CuY (Pm-3m)
functional: PBEsol
remark: without LO-TO splitting
highest optical phonon frequency at Γ: 147 cm⁻¹

ZnGeN2 (R-3m)
functional: PBEsol
remark: without LO-TO splitting
highest optical phonon frequency at Γ: 629 cm⁻¹
measured: ZnGeN2 (Pna21): highest zone-centre phonon 785.9 cm⁻¹ (single crystal, polarized micro-Raman)

RuWMo2 (Fm-3m)
functional: PET-OMAD-S (machine-learned potential)
remark: without LO-TO splitting
highest optical phonon frequency at Γ: 183 cm⁻¹

AuCu3-type ScIn3 (Pm-3m)
functional: PBEsol
remark: without LO-TO splitting
highest optical phonon frequency at Γ: 191 cm⁻¹

BaSi (barium monosilicide) (Cmcm)
functional: PET-OMAD-S (machine-learned potential)
remark: without LO-TO splitting
highest optical phonon frequency at Γ: 352 cm⁻¹

rock-salt calcium selenide
functional: PBEsol
remark: without LO-TO splitting
highest optical phonon frequency at Γ: 182 cm⁻¹
measured: highest zone-centre phonon 168 cm⁻¹ (single crystal, infrared reflection)

LiBaF3 (Pm-3m), at 8 GPa
functional: PBEsol
remark: without LO-TO splitting
highest optical phonon frequency at Γ: 472 cm⁻¹

ordered Cd0.5Zn0.5Te (P-4m2)
functional: PET-OMAD-S (machine-learned potential)
remark: without LO-TO splitting
highest optical phonon frequency at Γ: 174 cm⁻¹

Sr2AsBr (R-3m)
functional: PET-MAD-S 1.6 (machine-learned potential)
remark: without LO-TO splitting
highest optical phonon frequency at Γ: 162 cm⁻¹

cubic boron arsenide (F-43m), uniaxially strained by -1.5% along [110]
functional: PBEsol
remark: without LO-TO splitting
highest optical phonon frequency at Γ: 705 cm⁻¹
measured: unstrained BAs (zinc blende, F-43m): highest zone-centre phonon 697.7 cm⁻¹ (single crystal, Raman spectroscopy)

Zn2Nb (Fd-3m)
functional: PET-MAD-S 1.6 (machine-learned potential)
remark: without LO-TO splitting
highest optical phonon frequency at Γ: 321 cm⁻¹

Pb2SnSe3 (I4/mmm)
functional: PBEsol
remark: without LO-TO splitting
highest optical phonon frequency at Γ: 126 cm⁻¹

alpha-calcium fluoride, under an applied pressure of 5 GPa
functional: PBEsol
remark: without LO-TO splitting
highest optical phonon frequency at Γ: 348 cm⁻¹
measured: CaF2 (fluorite, Fm-3m) at ambient pressure: highest zone-centre phonon 323 cm⁻¹ (single crystal, 300 K, Raman spectroscopy)

cubic barium fluoride, under an applied pressure of 5 GPa
functional: PBEsol
remark: without LO-TO splitting
highest optical phonon frequency at Γ: 274 cm⁻¹
measured: BaF2 (fluorite, Fm-3m) at ambient pressure: highest zone-centre phonon 240.9 cm⁻¹ (single crystal, 300 K, Raman spectroscopy)

TaW3 (P4_2/mmc)
functional: PBEsol
remark: without LO-TO splitting
highest optical phonon frequency at Γ: 249 cm⁻¹

NbAs2 (niobium diarsenide) (C2/m)
functional: PET-OMAD-S (machine-learned potential)
remark: without LO-TO splitting
highest optical phonon frequency at Γ: 276 cm⁻¹
measured: highest zone-centre phonon 300 cm⁻¹ (monoclinic, single crystal, 10 K, polarized Raman scattering)